Simulation summary

Formula & Symmetry & experiment & Method & Result \\
\hline
β-HgS & - & volume = 25.05 Å³/atom (diffraction) & Stillinger-Weber (force field) & volume 25.1 Å³ per atom \\
SrAl2Te4 & No. 66 & - & PET-OMat-S (machine-learned potential) & lowest optical phonon at the zone centre (negative if imaginary) 31.66 cm⁻¹; mean lattice thermal conductivity at 300 K 1.115 W/(m K); mean lattice thermal conductivity at 300 K with a single isotope of each element 1.123 W/(m K) \\